Computed values

r2SCAN run on cubic Fe₂GeO₄ [Fd3̄m] finished: largest local moment = 3.48 μ_B, μ_0M_s = 1.27 T, absolute value of the spin polarization at EF = 98 %; vs lab value: ordered moment = 4.05 μB (for Fe, 1.8 K, neutron powder diffraction)
PBEsol run on cubic Sm₃CSb [Pm3̄m] finished: crystal density = 8.08 g cm⁻³, electronic density of states at the Fermi level N(EF) = 0.57 per eV per atom
r2SCAN run on orthorhombic NiNpB₄ [Cmmm] (remark: the magnetic order is undecided) finished: largest local moment = 2.92 μ_B, μ_0M_s = 0.00 T, absolute value of the spin polarization at EF = 0.0 %, energy of the lowest non-ferromagnetic order relative to the ferromagnetic state = -1 meV per magnetic atom
r2SCAN run on orthorhombic FeLiF₃ [Cmc2₁] finished: net magnetization = 0.00 μB/atom
r2SCAN run on monoclinic VCrF₅ [C2/c] finished: net magnetization = 0.00 μB/atom; vs lab value: saturation moment per atom = 0.123 μB
r2SCAN run on tetragonal CrNd₂O₄ [I4/mmm] (remark: 4f moments left out) finished: net magnetization = 0.00 μB/atom
HSE06 run on NaAl3Sb2Se2 [P-4m2] finished: calculated band gap = 1.51 eV
r2SCAN+rVV10 run on PbC4F2 [P-1] finished: G-modulus = 55 GPa, tensile modulus = 137 GPa